DFT results

When TaWReP3 (space group Cm) is calculated with vdW-DF-cx, the density of electronic states g(E) within roughly 0.2 eV on either side of the Fermi level is 0.398 states/eV per atom. When ZnAl (space group R3̄m) is calculated with r2SCAN, the density of electronic states g(E) within roughly 0.2 eV on either side of the Fermi level is 0.317 states/eV per atom and the mean Fermi speed is 14.59 10⁵ m/s. We ran r2SCAN on CuGeSb₂Te₅ (space group P3m1) and found that its density of electronic states g(E) within roughly 0.2 eV on either side of the Fermi level is 0.438 states/eV per atom. We ran PBEsol on α-cobalt (space group P6₃/mmc) and found that its density of electronic states g(E) within roughly 0.2 eV on either side of the Fermi level is 0.852 states/eV per atom, its spin polarisation near the Fermi level is -62.02 % and its maximum site-projected spin moment is 1.552 Bohr magnetons. In the lab, Co (P63/mmc) shows an ordered moment of 1.71 μB (powder, for Co). We ran revPBE on ScNbO₂ (space group R3̄m) and found that its density of electronic states g(E) within roughly 0.2 eV on either side of the Fermi level is 0.354 states/eV per atom and its mean Fermi speed is 5.703 10⁵ m/s. We ran PBEsol on Th₂Ag (space group I4/mcm) (in the Th₂Cu lattice) and found that its density of electronic states g(E) within roughly 0.2 eV on either side of the Fermi level is 1.071 states/eV per atom. When Ti₂SeS (space group P6̄m2) is calculated with PBEsol, the density of electronic states g(E) within roughly 0.2 eV on either side of the Fermi level is 0.535 states/eV per atom and the mean Fermi speed is 2.527 10⁵ m/s. We ran r2SCAN+rVV10 on Tl₂SbBr (space group P6̄m2) and found that its density of electronic states g(E) within roughly 0.2 eV on either side of the Fermi level is 0.221 states/eV per atom. We ran MS2 on Co₃Au₃Sn₂ (space group P6̄m2) (biaxial ε∥ = +3%, (0001) plane) and found that its density of electronic states g(E) within roughly 0.2 eV on either side of the Fermi level is 0.531 states/eV per atom, its spin polarisation near the Fermi level is -40.36 % and its maximum site-projected spin moment is 1.717 Bohr magnetons. When FeRhPd₂ (space group Fm3̄m) (in the FeCoPd₂ lattice) is calculated with PBEsol, the density of electronic states g(E) within roughly 0.2 eV on either side of the Fermi level is 1.257 states/eV per atom, the mean Fermi speed is 2.823 10⁵ m/s, the spin polarisation near the Fermi level is -1.39 % and the maximum site-projected spin moment is 2.964 Bohr magnetons. When ZrTi₃Si₄ (space group Pm) (biaxial ε∥ = +1%, (001) plane) is calculated with rSCAN, the density of electronic states g(E) within roughly 0.2 eV on either side of the Fermi level is 0.279 states/eV per atom. When Hf₂TiGeSi₄ (space group Pm) (+2.4% [010] uniaxial strain) is calculated with PBE, the density of electronic states g(E) within roughly 0.2 eV on either side of the Fermi level is 0.472 states/eV per atom, the strain energy Es is 4.305 meV/atom and the σ_uniaxial (tensile > 0) is 3.286 GPa.